PBE+D3 run on KTP-type potassium titanyl arsenate finished: ε(0) = 22.0; vs experiment: static permittivity = 18
B3LYP run on Pb₂VO₈Se₂Cl (P2₁) finished: V/N = 17.2 A^3/atom; vs experiment: volume = 15.75 Å³/atom (293 K, diffraction)
PBEsol run on alpha-iron tetraphosphide finished: lattice parameter a = 4.572 Å, lattice parameter b = 13.551 Å, lattice parameter c = 6.943 Å, lattice parameter β = 101.45 deg
B3LYP run on pyrite-type RuS2 (Pa-3) finished: V/N = 15.5 A^3/atom; vs experiment: volume = 14.72 Å³/atom (diffraction)
r2SCAN+D3 run on GaTi₂ (P6₃/mmc) finished: formation energy per atom = -0.47 eV atom⁻¹; vs experiment: formation enthalpy = -117 kJ/mol (powder, 298 K, direct synthesis calorimetry)
PBEsol run on Hf3Ge2 (P4/mbm) finished: formation energy per atom = -0.77 eV atom⁻¹
revPBE run on MnP-type NiSi (Pnma) finished: stiffness matrix element C33 = 221 GPa, stiffness matrix element C44 = 102 GPa, stiffness matrix element C66 = 122 GPa
revTPSS run on α-cadmium phosphide (P4₂/nmc) finished: formation energy per atom = 0.01 eV atom⁻¹; vs experiment: formation enthalpy = -100.9 kJ/mol (298 K)
RPA run on cervantite (antimony tetroxide), on the r2SCAN structure finished: atomization energy per atom = 4.06 eV atom⁻¹; vs experiment: SbO2 (phase not stated): cohesive energy = 4.1853 eV per atom (0 K)
r2SCAN+D4 run on spinel V₂CuS₄ finished: lattice parameter a = 9.821 Å; vs experiment: a = 9.808 Å (295 K, powder X-ray diffraction)
r2SCAN+rVV10 run on Th3P4-type La₃S₄ finished: V/N = 23.7 A^3/atom; vs experiment: volume = 23.76 Å³/atom (diffraction)
r2SCAN, Reuss's bound at 300 K run on antifluorite magnesium plumbide finished: bulk elastic modulus = 39 GPa; vs experiment: bulk modulus = 38.6 GPa (Voigt average from measured stiffnesses)
r2SCAN+D4 run on CsPbI2Br (Pnma) finished: formation energy per atom = -1.28 eV atom⁻¹
PBE+D3 run on xenotime ytterbium phosphate (remark: the same as without the splitting, since it is a metal in PBE+D3) finished: maximum phonon frequency at Γ with the non-analytical term correction = 1019 cm-1
vdW-DF2 run on TiN (titanium nitride) (remark: without LO-TO splitting) finished: ω_max(Γ) = 459 cm-1
r2SCAN+D4 run on Li₂B₄O₇ (lithium tetraborate) (I4₁cd) finished: lattice parameter a = 9.408 Å, lattice parameter c = 10.327 Å; vs experiment: a = 9.477 Å
G₀W₀@HSE06 run on InAlP2 (I-42d), on the r2SCAN structure finished: calculated direct band gap = 2.69 eV; vs experiment: In0.5Al0.5P (zincblende random alloy, F-43m): smallest direct gap = 2.6 eV (film, low-temperature optical absorption)
HSE06+D3 run on rock-salt europium sulfide finished: ε(0) = 14.1; vs experiment: static permittivity = 11.1
r2SCAN0 run on MoOCl2 (C2/m) finished: spin moment per Mo atom = 1.01 μB
vdW-DF-cx run on LiH (Fm-3m) finished: lattice parameter a = 4.042 Å; vs experiment: a = 4.09 Å (cF8)
revPBE run on ZnSeO₃ (zinc selenite) (Pbca) (remark: it relaxed far from the starting structure) finished: V/N = 17.2 A^3/atom; vs experiment: volume = 13.40 Å³/atom (diffraction)
rev-vdW-DF2 run on monoclinic nickel tungstate finished: spin moment per Ni atom = 1.46 μB; vs experiment: ordered moment = 2.25 μB (for Ni, by neutron diffraction, on a single crystal)
PBE+D3 run on CeN (Fm-3m) finished: total magnetic moment per atom = 0.10 μ_B/atom
r2SCAN0 run on BaCuSF (barium copper sulfur fluoride) (P4/nmm) finished: calculated direct band gap = 3.74 eV; vs experiment: band gap = 3.2 eV (P4/nmm, 298 K, bulk, undoped)